DFT results

compound & symmetry & system & method & remark & result & experimental value \\
\hline
BiAsTeSe$_2$ & R3m & - & r2SCAN & - & electron-phonon coupling λ with 0.1 holes per atom in r2SCAN 0.69; logarithmic mean energy of the phonons that couple with 0.1 holes per atom in r2SCAN 6.9 meV; superconducting temperature by anisotropic theory with 0.1 holes per atom in r2SCAN 2.7 K; superconducting temperature with 0.1 holes per atom in r2SCAN 2.5 K & - \\
(010)-oriented MoTmO$_4$F surface & P2$_1$/c & - & r²SCAN+rVV10 & - & surface energy 0.7 J/m² & - \\
Ga$_{27}$As$_{25}$N$_2$ & P1 & - & r²SCAN, without spin-orbit coupling, over all directions & - & mean electron mass 0.06 electron masses & - \\
GaCuGeTe$_4$ & I-4 & - & r²SCAN+rVV10 & - & bulk modulus 40 GPa & - \\
PNF$_2$ & Cmc2$_1$ & - & HSE06 & - & theoretical band gap 7.4 eV & - \\
NiTeO$_3$ & Pnma & - & Boltzmann equation in r²SCAN+U & without scattering by spins & ratio of the best direction's lattice thermal conductivity to the worst's at 300 K by the Boltzmann equation in r2SCAN+U 1.10; lattice thermal conductivity in its worst direction at 300 K by the Boltzmann equation in r2SCAN+U 4.38 W/(m K); mean lattice thermal conductivity in r2SCAN+U at 300 K 4.50 W/(m K) & - \\
CdAg$_3$I$_3$ & C2/m & - & a photodiode's simulation (drift-diffusion, with HSE06's gap and AMSET on r²SCAN's bands) & - & photodiode bandwidth 1.90 GHz; bandwidth-efficiency product 1.90 GHz; saturation current density 57.7 A/cm²; quantum efficiency at 355 nm 100 % & - \\
SnCdCu$_2$Te$_3$Se & Cm & - & r2SCAN & - & lattice thermal conductivity along a at 300 K by the Boltzmann equation in r2SCAN 4.55 W/(m K); lattice thermal conductivity along b at 300 K by the Boltzmann equation in r2SCAN 4.30 W/(m K); lattice thermal conductivity along c at 300 K by the Boltzmann equation in r2SCAN 4.03 W/(m K); free path beyond which half of the heat is carried at 300 K by the Boltzmann equation in r2SCAN 106.8 nm; mean lattice thermal conductivity with one isotope of each element at 300 K by the Boltzmann equation in r2SCAN 4.25 W/(m K); share of the heat-carrying phonons' scattering that is by four-phonon collisions at 300 K by the Boltzmann equation in r2SCAN 15.2 % & - \\
Co2FeO4 & Imma & - & HSE06 & - & theoretical band gap 2.2 eV & - \\
Ti$_4$SiC$_2$ & Cmcm & - & r2SCAN & - & density 4.43 g/cm³; energy above competing phases 143 meV/atom; cohesive energy 6.30 eV/atom; states at Fermi level 0.41 per eV per atom & - \\
Fe5Ir4 & I4/mmm & - & r2SCAN & - & volume 13 Å³ per atom & - \\
Ga$_2$GeSe & I-42d & - & r2SCAN & - & lattice thermal conductivity along a at 300 K by the Boltzmann equation in r2SCAN 9.93 W/(m K); lattice thermal conductivity along b at 300 K by the Boltzmann equation in r2SCAN 9.93 W/(m K); lattice thermal conductivity along c at 300 K by the Boltzmann equation in r2SCAN 9.67 W/(m K); free path beyond which half of the heat is carried at 300 K by the Boltzmann equation in r2SCAN 87.2 nm; mean lattice thermal conductivity with one isotope of each element at 300 K by the Boltzmann equation in r2SCAN 10.08 W/(m K); share of the heat-carrying phonons' scattering that is by four-phonon collisions at 300 K by the Boltzmann equation in r2SCAN 9.9 % & - \\
GaGeTe & R-3m & - & r²SCAN+rVV10 & - & net moment 0.0 μB per atom & - \\
NaGaO2 & Pna21 & - & r2SCAN & - & energy of formation -2.1 eV per atom & - \\
InScTe$_2$ & R-3m & - & Boltzmann equation in r²SCAN+rVV10 & without scattering by electrons & ratio of the best direction's lattice thermal conductivity to the worst's at 300 K by the Boltzmann equation in r2SCAN 1.49; lattice thermal conductivity in its worst direction at 300 K by the Boltzmann equation in r2SCAN 1.07 W/(m K); mean lattice thermal conductivity in r2SCAN with dispersion forces at 300 K 1.41 W/(m K) & - \\
Re$_2$Cr$_3$InSe$_8$ & R-3m & - & r2SCAN & - & bulk modulus 76 GPa & - \\
Ca$_3$Ge$_2$P$_4$ & P2$_1$/c & - & r2SCAN & - & energy of formation -0.9 eV per atom & - \\
Mg$_2$B & Fm-3m & - & r2SCAN & - & volume 16 Å³ per atom & - \\
Sb3S4Cl & Cc & (110) surface & r2SCAN & - & surface energy 0.1 J/m² & - \\
Bi2O2Te & I4/mmm & (001) surface & r²SCAN+rVV10 & may be polar & surface energy 1.2 J/m² & - \\
CuAu-type In$_{0.5}$Ga$_{0.5}$As & - & - & HSE06 & - & net moment 0.0 μB per atom & - \\
MgCs$_2$S$_2$ & Ibam & - & HSE06 & - & theoretical least direct gap 4.01 eV; density 3.47 g/cm³; energy above competing phases -40 meV/atom & - \\
(31-3)-oriented Ga$_3$BN$_4$ surface & Cm & - & r2SCAN & - & surface energy 1.4 J/m² & - \\
Al$_2$SiTe & Pna2$_1$ & temperature: 300 & r2SCAN & - & lattice thermal conductivity in its best direction at 300 K by the Boltzmann equation in r2SCAN 12.53 W/(m K); mean lattice thermal conductivity with one isotope of each element at 300 K by the Boltzmann equation in r2SCAN 12.26 W/(m K); share of the heat-carrying phonons' scattering that is by four-phonon collisions at 300 K by the Boltzmann equation in r2SCAN 6.5 %; free path beyond which half of the heat is carried at 300 K by the Boltzmann equation in r2SCAN 166.0 nm; lattice thermal conductivity along a at 300 K by the Boltzmann equation in r2SCAN 11.26 W/(m K); lattice thermal conductivity along b at 300 K by the Boltzmann equation in r2SCAN 12.53 W/(m K) & - \\
FeAsSe & P2$_1$/c & - & Boltzmann equation in r²SCAN+rVV10 & - & share of the lattice thermal conductivity that is tunnelling between modes at 300 K by the Boltzmann equation in r2SCAN 0.59 %; ratio of the best direction's lattice thermal conductivity to the worst's at 300 K by the Boltzmann equation in r2SCAN 1.12; lattice thermal conductivity in its worst direction at 300 K by the Boltzmann equation in r2SCAN 25.38 W/(m K); mean width of the phonons, as a share of their frequency, at 300 K by the Boltzmann equation in r2SCAN 0.24 %; mean lattice thermal conductivity in r2SCAN with dispersion forces at 300 K 27.0 W/(m K) & - \\
ordered Mg$_{0.2}$Zn$_{0.8}$Se & P3m1 & - & r2SCAN & - & lattice thermal conductivity in its best direction at 300 K by the Boltzmann equation in r2SCAN 13.64 W/(m K) & - \\
MgHgGe2P4 & I-4 & (001) surface & r²SCAN+rVV10 & - & surface energy 1.0 J/m² & - \\
Zr2N & P42/mnm & - & PBEsol & - & phonon-limited resistivity at 300 K along the best direction 14.03 μΩ cm; ratio of the highest to the lowest resistivity by direction 2.28; phonon-limited resistivity at 77 K by Ziman's formula 2.25 μΩ cm; rise of the phonon-limited resistivity with temperature at 300 K 0.420 % per K; Drude lifetime of the electrons at 300 K 13.4 fs; plasma energy in PBEsol 4.04 eV & - \\
Sb4AsTe7 & P-3m1 & - & G₀W₀@r²SCAN & - & narrowing of the bands at the Fermi level by G0W0 from r2SCAN -4 %; occupied bandwidth by G0W0 from r2SCAN 6.39 eV; quasiparticle weight Z at the Fermi level by G0W0 from r2SCAN 0.738 & - \\
Sn$_3$AuPd$_5$ & P6$_3$/mcm & - & Meep, on r²SCAN & - & wire-grid extinction ratio at 365 nm 20.4 dB; wire-grid transmittance at 365 nm 65 % & - \\
HfMgO$_3$ & R3c & - & r2SCAN & - & electronic permittivity 3.84; lowest optical vibration at Γ 160 cm⁻¹; highest vibration at Γ, with the longitudinal shift 762 cm⁻¹ & - \\
Cs2SnSe3 & C2/m & - & r²SCAN+rVV10 & - & volume 39 Å³ per atom & volume = 41.20 Å³/atom (diffraction) \\